Computed values

| Compound | Symmetry | Theory | V/N [Å3/atom] | expt. |
|---|---|---|---|---|
| Nb9Li7O18 | Cm | DFT-r2SCAN | 10.3 | - |
| Cu16SiB16S31 | P2 | DFT-r2SCAN | 14.1 | - |
| Ga16RhSn6SbO40 | P1 | r²SCANh | 11.8 | - |
| nickel monosilicide | P4/nmm | DFT-r2SCAN | 11.4 | NiSi (Pnma): volume = 12.09 Å³/atom (diffraction) |
| AlCu3Te3 | Pnma | DFT-r2SCAN | 24.7 | - |
| PbNb4Sc4C6 | P2/m | DFT-r2SCAN | 15.0 | - |
| HfTiCu | P63/mmc | DFT-r2SCAN | 17.0 | - |
| Ga2Si2O5 | Fm-3m | DFT-HSE06 | 19.1 | - |
| Bi4Pb3Te6 | R-3m | r²SCAN+rVV10 | 34.5 | - |
| Mo3TiCu2Se8 | R-3m | r²SCAN+rVV10 | 18.8 | - |
| Fe3CuSr4O12 | Im-3m | DFT-r2SCAN | 11.2 | - |
| iridarsenite (iridium diarsenide) | - | DFT-r2SCAN | 17.6 | volume = 17.34 Å³/atom (diffraction) |
| Co2NaO4 | R-3m | DFT-r2SCAN | 10.6 | - |
| Sc2Si2S7 | P21/c | DFT-r2SCAN | 20.9 | - |
| Mo3TlTe3 | P63/m | r²SCAN+rVV10 | 25.8 | volume = 25.20 Å³/atom (diffraction) |
| GaPtRh | Pnma | DFT-r2SCAN | 14.3 | - |